Calculated properties

* XeC2O4F2 (space group C2/m), at 0.5 GPa: HSE06+D3(BJ) volume per atom 17.1 Å3/atom
* Pd6TiY2 (space group P6/mmm): HISS calculated bandgap energy 0.00 eV
* Co2Mg4SrY (space group Amm2): GGA-PBEsol volume per atom 21.2 Å3/atom
* ordered AlSe0.5S0.5 (space group P2/m): QSGW calculated Eg^dir 3.243 eV
* CuGaSiTe4 (space group I-4): GGA-PBEsol compression modulus 36 GPa
* Cu5Mo (space group P-62m): GGA-PBEsol density 9.513 g/cc, mean NN distance 2.550 Å, cell length a 4.436 Å, lattice parameter c 4.237 Å, ⟨dNN⟩ (Cu site, 12-fold coordination) 2.571 Å
* C6H4F8N2O6 (space group P-1), -1.5% uniaxial strain along [100], other dimensions held: r2SCAN+D3(BJ) calculated bandgap energy 4.82 eV
* C7H4I2Se (space group P21/m), in the C7H4Br2Se lattice: rVV10 (remark: doubtful) average electron effective mass 1.49 mₑ
* Bi2FInO4 (space group C2/m), (001)-plane biaxial strain: -0.8%: MACE-MPA-0 (machine-learned potential) strain energy 1.003 meV per atom, average in-plane normal stress (+ tensile, − compressive) -1.413 GPa
* PtSSb (space group P213), under an applied pressure of 6 GPa: r2SCAN meta-GGA reflectivity at 589 nm 33.87 %, extinction coefficient at 193 nm 2.142
* Cs2NaSbClF5 (space group I4mm), on the lattice of Cs2NaFeClF5: HSE06 hybrid DFT mean NN distance 2.404 Å, ⟨dNN⟩ (Sb site, 5-fold coordination) 2.188 Å
* KLa2NbO6 (space group R3): r2SCAN meta-GGA optical absorption threshold at 10 per micron 4.500 eV, reflectivity at 589 nm 12.78 %, real part of the complex refractive index at 589 nm 2.113, extinction coefficient at 589 nm 0.000, real part of the complex refractive index at 193 nm 2.261, extinction coefficient at 193 nm 0.993
* VOF3 (space group Aem2): PBEsol+DMFT largest screened d-shell local moment in the paramagnetic phase 0.061 μ_B, maximum short-time (τ = 0) d-shell moment 1.383 μ_B
* chalcopyrite AgInSe2 (space group I-42d), +1% biaxial strain in the (110) plane: LAK volume per atom 30.1 Å3/atom; vs experiment: unstrained AgInSe2 (I-42d): volume 27.00 Å³/atom (diffraction)
* La2ScAlO6 (space group C2/m): SevenNet-0+D3(BJ) (machine-learned potential) Hill shear modulus 61.18 GPa, E_Hill 163.3 GPa, polycrystalline Poisson's ratio ν (Hill average) 0.334, longitudinal sound speed in the polycrystalline material 6.325 km/s, polycrystalline shear wave velocity 3.156 km/s, θD from the mean sound velocity 459.8 K
* CuPtSrZn (space group R3m): r2SCAN meta-GGA volume per atom 21.4 Å3/atom
* NbWRuCo5 (space group Pmm2): SG4 volume per atom 11.9 Å3/atom
* MnPd2 (space group Cmcm): r2SCAN meta-GGA (remark: not the ground state) longitudinal sound speed in the polycrystalline material 4.378 km/s, polycrystalline shear wave velocity 1.737 km/s, θD from the mean sound velocity 237.3 K
* YbFCl (space group P4/nmm), at 6 GPa: HSE06+BSE reflectivity at 589 nm 9.858 %, real part of the complex refractive index at 589 nm 1.915
* MoReS4 (space group P-6m2): r2SCAN+rVV10 volume per atom 18.1 Å3/atom
* Ni7Rh (space group Fm-3m): GGA-PBEsol magnetic moment 0.66 μB/atom
* AlCaGaMg5 (space group C2/c): OFR2 E_f -0.12 eV/atom
* CN2Si (space group Pmn21): HSE06+D3(BJ) calculated bandgap energy 2.81 eV
* NiSbSc (space group F-43m), in the LuNiSb lattice: r2SCANh calculated bandgap energy 0.63 eV; vs experiment: unstrained NiSbSc (F-43m): band gap 0.38 eV (Arrhenius fit of resistivity)